Computed values

DFT-r2SCAN gives CaCuMg6O8 (space group P4/mmm) a V/N of 10.0 Å³/atom.

DFT-r2SCAN predicts that Y4AgSe3 (space group Cmmm) has a V/N of 24.6 Å³/atom.

DFT-r2SCAN predicts that CsNa(NO3)2 (space group C2/c) has a V/N of 16.0 Å³/atom.

r2SCAN+rVV10 predicts that C12H15ClN4O7 (space group No. 2) has a V/N of 9.2 Å³/atom.

DFT-r2SCAN predicts that FeNi6Sb (space group No. 187) has a V/N of 11.7 Å³/atom.

r2SCAN+rVV10 predicts that CsTlTiCl6 (space group No. 149) has a V/N of 34.6 Å³/atom.

r2SCAN+rVV10 gives Ba4CuZn4 (space group P42/nmc) a V/N of 31.6 Å³/atom.

r2SCAN+rVV10 predicts that RbKZn2AsP (space group No. 156) has a V/N of 25.7 Å³/atom.

DFT-r2SCAN gives Mn3GeC (space group No. 63) a V/N of 11.8 Å³/atom. Experiment gives Mn3GeC (I4/mcm) a volume of 11.68 Å³/atom (diffraction).

r2SCAN+rVV10 gives CsPu2Cl8 (space group No. 123) a V/N of 32.3 Å³/atom.

DFT-r2SCAN predicts that TlPb2InF8 (space group No. 10) has a V/N of 16.8 Å³/atom.

r2SCAN+rVV10 predicts that C14H12N2O6 (space group No. 14) has a V/N of 9.3 Å³/atom.

DFT-r2SCAN predicts that Cu8Au2Ge (space group No. 12) has a V/N of 13.6 Å³/atom.

DFT-r2SCAN predicts that VMnFe6 (space group No. 200) has a V/N of 12.2 Å³/atom.

r2SCAN+rVV10 gives BaCeUS6 (space group No. 163) a V/N of 29.6 Å³/atom.

DFT-r2SCAN gives Ba2SrAu2 (space group No. 127) a V/N of 36.0 Å³/atom.

DFT-r2SCAN gives La2Pd4BiSb3 (space group No. 115) a V/N of 23.4 Å³/atom.

DFT-r2SCAN predicts that Ca6PdPt2 (space group Immm) has a V/N of 28.2 Å³/atom.

r2SCAN+rVV10 gives HgReO4 (space group P21/c) a V/N of 16.4 Å³/atom.

DFT-r2SCAN gives Ca2CuIrN2 (space group No. 47) a V/N of 15.9 Å³/atom.

DFT-r2SCAN predicts that CaAgAu2Zn2 (space group No. 164) has a V/N of 19.1 Å³/atom.

DFT-r2SCAN predicts that Zr2TiAl (space group No. 123) has a V/N of 19.7 Å³/atom.

DFT-r2SCAN predicts that YAgIn (space group No. 187) has a V/N of 23.6 Å³/atom.

r2SCAN+rVV10 predicts that KAuGeS3 (space group No. 14) has a V/N of 24.8 Å³/atom. In experiments on it, the volume is 25.17 Å³/atom (diffraction).